| crystal | case | method | result | experiment |
|---|---|---|---|---|
| Hg6TeS3Se2 | sheet, +1.6% biaxial strain in its plane | LDA | conduction-band effective mass 0.22 mₑ | - |
| A15 V3Sn | -1.2% strain applied along the [111] axis | r2SCAN | unit-cell parameter a 4.934 angstrom; mass per unit volume 7.510 g/cc; mean nearest-neighbour distance 2.540 angstrom; distance from vanadium to the closest atom in its first coordination shell 2.467 angstrom; longest V bond length in the first coordination shell 3.078 angstrom; mean strain normal to the load axis 0.554 % | unstrained V3Sn (Pm-3n): a = 4.94 Å (powder) |